First-principles data

We ran evGW0 on MgZnTe2 (space group P-4m2) and found that its calculated band gap is 3.19 eV. We ran r2SCAN on Cu4ZrTe4 (space group P-43m) and found that its calculated band gap is 1.46 eV. We ran G0W0 with spin-orbit coupling on Ca2HfO4 (space group Pbam) and found that its calculated band gap is 6.27 eV. When Ag2SnTeS2 (space group Imm2) is calculated with HSE06, the calculated band gap is 0.94 eV. When Mo2SiO8 (space group P2/c) is calculated with HSE06, the calculated band gap is 4.06 eV. When CaCuInTe3 (space group Cm) is calculated with DD-r²SCANH with spin-orbit coupling, the calculated band gap is 1.49 eV. We ran HSE06 on LaAsO3 (space group P2_1/m) and found that its calculated band gap is 3.97 eV. When Cd4ZnTe5 (space group I-4) is calculated with HSE06, the calculated band gap is 1.62 eV. In experiments on Cd0.8Zn0.2Te (alloy, F-43m), the optical gap is 1.57 eV (300 K, transmission cut-on energy, optical transmission). When Ti3GeO8 (space group P2/m) is calculated with HSE06, the calculated band gap is 3.26 eV. We ran HSE06 on MgCdO2 (space group R-3m) and found that its calculated band gap is 2.96 eV. We ran r²SCAN+rVV10 on Y6SbP4 (space group Cmcm) and found that its calculated band gap is 0.00 eV. We ran HSE06 on ScNb2O6 (space group P4_2/mnm) and found that its calculated band gap is 0.00 eV. When CrB-type ZrAl (space group Cmcm) is calculated with optB86b-vdW, the calculated band gap is 0.00 eV. In the lab, ZrAl (Cmcm) shows a band gap of 0 eV (metallic, no gap). We ran evGW0 on GaAlSb2 (space group R3m) and found that its calculated band gap is 1.16 eV. When OsGa3 (space group P42/mnm) (start: r²SCAN) is calculated with GW (G0W0@r²SCAN), the calculated band gap is 1.06 eV. When strontium lanthanum gallate (space group Cmcm) is calculated with HSE06, the calculated band gap is 4.85 eV. We ran HSE06 on silver(I) chromate (space group Pnma) and found that its calculated band gap is 2.93 eV. In experiments on it, the band gap is 1.69 eV (orthorhombic, powder, 300 K, UV-vis diffuse reflectance). We ran DD-r²SCANH with spin-orbit coupling on Ti3SnO8 (space group P2) and found that its calculated band gap is 4.36 eV. When Bi2TeSe2 (space group Pnma) is calculated with evGW0, the calculated band gap is 1.34 eV. Measurements on Bi2TeSe2 (alloy, R-3m) find a band gap of 0.25 eV (ARPES at 10-80 K). When Ga2AlSb3 (space group I-4m2) is calculated with r²SCAN+rVV10, the calculated band gap is 0.84 eV. When AgCuSnTe3 (space group Cc) is calculated with HSE06, the calculated band gap is 0.23 eV. We ran r²SCAN+rVV10 on CaZrAs2 (space group R-3m) and found that its calculated band gap is 0.00 eV. When La5SiTe4 (space group I4/m) is calculated with r²SCAN+rVV10, the calculated band gap is 0.00 eV. When Ho6Mn23 (space group Fm-3m) is calculated with r2SCAN (remark: 4f levels left out), the calculated band gap is 0.00 eV. We ran DD-RSH-CAM with spin-orbit coupling on La8Nb7VO32 (space group P2) and found that its calculated band gap is 6.18 eV. We ran HSE06 on Cu2SiSe2S (space group Cmc21) and found that its calculated band gap is 1.89 eV. We ran an optimally tuned hybrid with spin-orbit coupling on monoclinic Cu2SiS3 and found that its calculated band gap is 2.64 eV. Experiment gives it a band gap of 2.56 eV (powder). When HgIn4Te2Se (space group P2/m) is calculated with r²SCAN+rVV10, the calculated band gap is 0.00 eV. When Hf3SiO8 (space group I-42m) is calculated with DD-r²SCANH with spin-orbit coupling, the calculated band gap is 7.26 eV. When Tl2Cu2SnS4 (space group Ibam) is calculated with HSE06, the calculated band gap is 1.04 eV. Experimentally, it has a band gap of 1.4 eV (powder). When Au2O(SeO3)2 (space group Pba2) is calculated with HSE06, the calculated band gap is 3.00 eV. When dilead molybdate (space group C2/m) is calculated with DD-r²SCANH with spin-orbit coupling, the calculated band gap is 4.52 eV. In experiments on it, the band gap is 4.25 eV (single crystal, optical absorption edge).